Calculations on KNa2Zn3Sb3 (P-6m2, No. 187) with HSE yield a computed band-gap energy of 1.4 eV. With r2SCAN+rVV10, we obtain for zinc sulphate (I-42m, No. 121) a computed band-gap energy of 4.6 eV. With GGA-PBE, we obtain for lithium scandate (I41/amd, No. 141) a computed band-gap energy of 4.0 eV. With PBE0, we obtain for K3Mg2F7 (I4/mmm, No. 139) a computed band-gap energy of 9.6 eV. With r²SCAN, we obtain for CuAlSnS4 (Imma, No. 74) a computed band-gap energy of 0.9 eV. Calculations on Cs2Te3 (Fmmm) with GGA-PBE yield a computed band-gap energy of 0.7 eV. Calculations on lithium metaborate (R-3, No. 148) with r²SCAN yield a computed band-gap energy of 6.2 eV. As measured, LiBO2 (P21/c) has an optical gap of 7.56 eV (vacuum-UV transmission cutoff). Calculations on Sr2Ir2GeAs (P21, No. 4) with r²SCAN yield a computed band-gap energy of 0.0 eV. Calculations on silver bismuth telluride (R3m, No. 160) with HSE yield a computed band-gap energy of 0.9 eV. When AgBiTe2 (rocksalt (B1), Fm-3m) is measured, the band gap is 0.3 eV. With HSE, we obtain for Tl3PbF5 (I4, No. 79) a computed band-gap energy of 2.4 eV. Calculations on (SeCl3)(SO3Cl) (R-3, No. 148) with DD-RSH-CAM with spin-orbit coupling yield a computed band-gap energy of 5.2 eV. Calculations on Li2InGaTe4 (I-4, No. 82) with r²SCAN yield a computed band-gap energy of 2.0 eV. Calculations on Ca3Fe2O5I2 (I4/mmm, No. 139) with HSE yield a computed band-gap energy of 3.1 eV. Calculations on Ba3Tc3As2O12 (P31m, No. 157) with r²SCAN yield a computed band-gap energy of 1.3 eV. Calculations on Mg2ZrTiO6 (R3, No. 146) with an optimally tuned hybrid with spin-orbit coupling yield a computed band-gap energy of 6.4 eV. With HSE, we obtain for BaSrBe4As4 (P4/mmm) a computed band-gap energy of 0.7 eV. With GGA-PBE, we obtain for CrPt6Ge (I-42m, No. 121) a computed band-gap energy of 0.0 eV. Calculations on SnP2S6 (R3, No. 146) with DD-r2SCANH with spin-orbit coupling yield a computed band-gap energy of 2.5 eV. Experimentally, it has a band gap of 2.3 eV (layered rhombohedral R3, single crystal, UV-Vis-NIR transmission). Calculations on VMo2N2 (I4/mmm, No. 139) with GGA-PBE yield a computed band-gap energy of 0.0 eV. With r²SCAN, we obtain for FeThN2 (P4/mmm, No. 123) a computed band-gap energy of 0.0 eV. Calculations on ordered CsI0.8Cl0.2 (P4/mmm, No. 123) with HSE yield a computed band-gap energy of 4.9 eV. With GGA-PBE, we obtain for RbLa2FeTe5 (I4/mcm, No. 140) a computed band-gap energy of 0.0 eV. Calculations on dolomite-type barium titanium borate (R-3, No. 148) with GGA-PBE yield a computed band-gap energy of 2.5 eV. Calculations on CeCu3Al6 (P-6m2, No. 187) with GGA-PBE yield a computed band-gap energy of 0.0 eV. With r²SCAN, we obtain for thallium magnesium chloride (Pnma, No. 62) a computed band-gap energy of 4.8 eV. With r²SCAN, we obtain for LiN (I-4m2) a computed band-gap energy of 0.0 eV. With HSE, we obtain for ordered AgI0.5Br0.5 (Pna21, No. 33) a computed band-gap energy of 2.5 eV. With r²SCAN, we obtain for orthorhombic diiron phosphide a computed band-gap energy of 0.0 eV. When Fe2P (P-62m) is measured, the band gap is 0 eV (metallic, no gap). With GGA-PBE, we obtain for V2MoN3 (P63/mmc, No. 194) a computed band-gap energy of 0.0 eV. Calculations on Na4LiAu3O4 (Fmm2, No. 42) with DD-r2SCANH with spin-orbit coupling yield a computed band-gap energy of 3.6 eV. With r2SCAN+rVV10, we obtain for RbInSb2 (P42/ncm, No. 138) a computed band-gap energy of 0.9 eV. Calculations on K3Mn3Br4Cl8 (P-1, No. 2) with GGA-PBE yield a computed band-gap energy of 1.0 eV.